- In4Ga4P5As3 in Cm, -0.8% uniaxial strain along [010]: PBE+D3(BJ) effective mass of electrons 0.05 mₑ
- SnHfPb$_{2}$O$_{6}$ in Pmm2, +3.6% biaxial strain in the (001) plane, other dimensions held: HSE06@PBE calculated lowest direct bandgap 3.150 eV
- Sr$_{2}$SiCO$_{6}$ in R32, +3% biaxial strain in the (0001) plane: DFT (PBE) E$_{strained}$ − E$_{unstrained}$ 8.812 meV/atom, average of the two in-plane principal stresses (tension taken as positive) 3.039 GPa
- Cu$_{9}$GdLi$_{2}$ in P4/mbm: PBE+U largest atomic spin magnetic moment 6.940 Bohr magnetons
- ErSi2 in P6/mmm, -2% biaxial strain in the (0001) plane: DFT (PBEsol) (remark: doubtful) N(E) within ~0.2 eV of E$_{F}$ 2.161 states/eV per atom, mean Fermi velocity ⟨v$_{F}$⟩ 0.991 10⁵ m/s, spin polarization near the Fermi level -84.49 %, E$_{strained}$ − E$_{unstrained}$ -22.17 meV/atom
- ordered In$_{0.25}$Ga$_{0.75}$N in Pm, -2% uniaxial strain along [010]: DFT (PBE) (remark: doubtful) average high-frequency dielectric constant 7.593, mean long-wavelength refractive index 2.756
- Ru$_{2}$B$_{3}$ in P6$_{3}$/mmc: DFT-LDA N(E) within ~0.2 eV of E$_{F}$ 0.196 states/eV per atom
- zinc-blende Si$_{0.5}$Sn$_{0.5}$: GFN1-xTB (tight binding) G$_{VRH}$ 24.30 GPa, modulus of elasticity (Hill average) 64.69 GPa, total-energy difference E − E_R$\bar{3}$m 130.9 meV/atom, Voigt-Reuss-Hill Poisson ratio ν$_{VRH}$ 0.331, Vickers hardness predicted by an empirical model 3.670 GPa, longitudinal sound speed in the polycrystalline material 4.654 km s⁻¹
- ordered SrTi$_{0.5}$Zr$_{0.5}$O$_{3}$ in P4/mmm: r2SCAN+rVV10 (remark: doubtful: it includes the strain energy of another functional's geometry) formation energy -3.59 eV atom⁻¹
- 2H-GaSb: PET-OMAD-S (machine-learned potential) G$_{VRH}$ 26.39 GPa, modulus of elasticity (Hill average) 66.85 GPa, stiffness matrix element C11 85.11 GPa, stiffness matrix element C12 34.04 GPa, stiffness matrix element C13 22.77 GPa, stiffness matrix element C33 99.86 GPa [lab value: GaSb (phase not stated): shear modulus = 34.2 GPa (isotropic average); GaSb (zincblende, F-43m): Young's modulus = 88 GPa (isotropic polycrystal average)]
- InB$_{7}$N$_{4}$P$_{4}$ in Pmm2: GFN1-xTB (tight binding) (remark: without LO-TO splitting) highest Γ-point phonon frequency 1128 1/cm
- ordered Sn$_{0.25}$Si$_{0.25}$Ge$_{0.5}$ in R$\bar{3}$m, +2.25% biaxial strain in the (0001) plane, other dimensions held: AM05 N(E) within ~0.2 eV of E$_{F}$ 0.158 states/eV per atom
- ordered SnS$_{0.5}$Se$_{0.5}$, nanosheet: DFT-LDA (remark: doubtful: the k-points may have missed a band edge, or a crossing of bands) ionization potential (IP) 4.48 eV
- V$_{2}$AuAgO$_{4}$ in Ama2: PBE+U largest atomic spin magnetic moment 1.890 Bohr magnetons
- Cu$_{4}$AuPd$_{3}$ in Pmm2, -2% uniaxial strain along [001]: DFT (PBEsol) cell volume per atom 13.3 Å³/atom
- GaInO$_{3}$ in R$\bar{3}$, +0.8% uniaxial strain along [0001]: DFT (PBEsol) avg. transverse strain ε$_{T}$ -0.191 %
- GdAg2Si2 in I4/mmm: DFT (PBEsol) cell volume per atom 18.0 Å³/atom
- NiLuGe$_{2}$ in Immm: DFT (PBE) largest atomic spin magnetic moment 0.000 Bohr magnetons
- Hf$_{5}$C$_{3}$Al$_{2}$ in C2/m, at 3 GPa: DFT-LDA lattice parameter along the a axis 5.565 angstrom, b lattice parameter 3.213 angstrom, cell length c 16.75 angstrom, theoretical density 10.96 g/cc, mean NN distance 2.360 angstrom, mean Al-site bond distance (CN = 6) 2.943 angstrom
- Al$_{3}$P$_{2}$As in P3m1: DFT (PBE) cell volume per atom 21.8 Å³/atom
- ordered Ta$_{0.5}$Nb$_{0.5}$W in Pm: PET-MAD-S 1.6 (machine-learned potential) cell volume per atom 16.9 Å³/atom
- Zr$_{3}$La$_{4}$O$_{12}$ in R$\bar{3}$: MACE-MPA-0 (machine-learned potential) formation energy -3.58 eV atom⁻¹
- ordered In$_{0.75}$Ga$_{0.25}$Se$_{0.5}$S$_{0.5}$ in P3m1: PET-MAD-S 1.6+D3(BJ) (machine-learned potential) minimum optical phonon frequency ω$_{min}$ at the Γ point (imaginary modes negative) 20.17 1/cm
- Pb2SnSe3 in P-3m1: DFT (PBE) G$_{VRH}$ 28.00 GPa, modulus of elasticity (Hill average) 70.13 GPa, stiffness matrix element C11 82.41 GPa, stiffness matrix element C12 23.55 GPa, stiffness matrix element C13 35.37 GPa, stiffness matrix element C33 71.09 GPa
- CeGd$_{3}$O$_{4}$ in Amm2, at 5 GPa: r2SCAN meta-GGA magnetic moment 3.18 μB per atom
- ordered Si$_{0.5}$Ge$_{0.5}$ in P3m1, at 2 GPa: LAK calculated lowest direct bandgap 1.408 eV
- MnTlNiO4 in Imma: PBE+U cell volume per atom 12.4 Å³/atom
- ordered In$_{0.5}$Ga$_{0.5}$Sb in P3m1, at 1.5 GPa: DFT (PBE) cell volume per atom 32.5 Å³/atom
- LiNbO2 in P63/mmc, +1% biaxial strain in the (11-20) plane: DFT (PBEsol) calculated lowest direct bandgap 1.563 eV
- Ag$_{2}$Te in F$\bar{4}$3m, at 2 GPa: PET-MAD-S 1.6 (machine-learned potential) cell volume per atom 23.3 Å³/atom [lab value: Ag2Te (P21/c) at ambient pressure: volume = 22.56 Å³/atom (297 K, diffraction)]
- CrOCl, nanosheet: r2SCAN meta-GGA electron affinity χ 4.83 eV
- TiTa$_{2}$C$_{3}$ in I4/mmm: rSCAN N(E) within ~0.2 eV of E$_{F}$ 0.297 states/eV per atom